Simulation summary

Compound & Symmetry & observed & Theory & Remark & Result \\
\hline
La$_2$GeCl$_2$ & #166 & - & hybrid DFT (HSE06) & - & calculated lowest direct bandgap 0.89 eV \\
LaBS$_3$ & #33 & band gap = 2.9 eV (powder, diffuse reflectance) & hybrid DFT (HSE06) & - & calculated lowest direct bandgap 3.49 eV \\
BaCdZnO$_3$ & #12 & - & hybrid DFT (HSE06) & - & calculated lowest direct bandgap 2.86 eV \\
witherite (BaCO3) & Pnma & - & hybrid DFT (HSE06) & - & calculated lowest direct bandgap 6.28 eV \\
Ca$_3$O(OH)$_4$ & #166 & - & hybrid DFT (HSE06) & - & calculated lowest direct bandgap 5.67 eV \\
PbCuAsS$_3$ & #31 & band gap = 1.33 eV (295 K) & hybrid DFT (HSE06) & - & calculated lowest direct bandgap 1.68 eV \\
AgAlTi$_2$O$_6$ & #148 & - & DFT (r2SCAN) & - & calculated lowest direct bandgap 2.68 eV \\
Cu$_3$I$_2$Cl & #62 & - & hybrid DFT (HSE06) & - & calculated lowest direct bandgap 2.75 eV \\
RhK₃Cl₆ & #14 & - & hybrid DFT (HSE06) & - & calculated lowest direct bandgap 3.57 eV \\
LiGaO$_2$ & #26 & LiGaO2 (Pna21): band gap = 5.2 eV & r²SCAN+rVV10 & - & calculated lowest direct bandgap 3.79 eV \\
Bi$_2$Mg$_3$Cl$_{12}$ & #149 & - & hybrid DFT (HSE06) & - & calculated lowest direct bandgap 4.69 eV \\
HgSb$_2$S$_4$ & #12 & - & r²SCAN+rVV10 & - & calculated lowest direct bandgap 1.56 eV \\
Ca$_2$BiVO$_6$ & #36 & - & hybrid DFT (HSE06) & - & calculated lowest direct bandgap 4.21 eV \\
GaAlS$_3$ & #62 & - & hybrid DFT (HSE06) & - & calculated lowest direct bandgap 3.31 eV \\
Na$_2$Sn$_2$O$_3$ & #26 & - & hybrid DFT (HSE06) & - & calculated lowest direct bandgap 1.53 eV \\
ThNF & #166 & band gap = 3.0 eV (approximate experimental value) & hybrid DFT (HSE06) & - & calculated lowest direct bandgap 3.28 eV \\
Ba$_3$HfTi$_2$O$_9$ & #8 & - & hybrid DFT (HSE06) & - & calculated lowest direct bandgap 3.87 eV \\
perovskite BaSnO$_3$ & - & smallest direct gap = 3.57 eV (cubic perovskite, single crystal, 300 K, STEM-EELS) & hybrid DFT (HSE06) & - & calculated lowest direct bandgap 3.08 eV \\
NaTlCdF$_6$ & #107 & - & hybrid DFT (HSE06) & - & calculated lowest direct bandgap 2.72 eV \\
Li$_2$Ca$_2$O$_3$ & #166 & - & PBE0 & - & calculated lowest direct bandgap 7.22 eV; D$_{calc}$ 2.96 g/cm³ \\
CsLuO$_2$ & #33 & - & hybrid DFT (HSE06) & - & calculated lowest direct bandgap 4.62 eV \\
Cu$_2$WS$_4$ & #111 & - & HSE06+D3 & - & calculated lowest direct bandgap 2.63 eV; D$_{calc}$ 5.04 g/cm³; energy above the convex hull of competing phases 124 meV per atom \\
KVO$_3$·H$_2$O & #33 & - & hybrid DFT (HSE06) & - & calculated lowest direct bandgap 4.82 eV \\
In2ZrI6 & P21/c & - & hybrid DFT (HSE06) & - & calculated lowest direct bandgap 1.90 eV \\
perovskite LaErO$_3$ & - & - & DFT (r2SCAN) & 4f levels left out & calculated lowest direct bandgap 5.04 eV \\
AlPO$_4$ & #15 & - & hybrid DFT (HSE06) & - & calculated lowest direct bandgap 7.49 eV \\
Li2HfCl6 & P-31m & - & hybrid DFT (HSE06) & - & calculated lowest direct bandgap 5.34 eV \\
W$_2$Se$_2$IBr & #115 & - & HSE06+D3 & - & calculated lowest direct bandgap 1.86 eV; D$_{calc}$ 9.31 g/cm³; energy above the convex hull of competing phases 52 meV per atom \\
Zn$_4$SiTe$_6$ & #21 & - & hybrid DFT (HSE06) & - & calculated lowest direct bandgap 1.99 eV \\
MgSeO$_3$ & #148 & - & HSE06+D3 & - & calculated lowest direct bandgap 6.10 eV; D$_{calc}$ 3.93 g/cm³; energy above the convex hull of competing phases 33 meV per atom \\
GaBr & Fm-3m & - & r²SCAN+rVV10 & - & calculated lowest direct bandgap 1.45 eV \\
BaHF & P42/mmc & - & hybrid DFT (HSE06) & - & calculated lowest direct bandgap 4.09 eV \\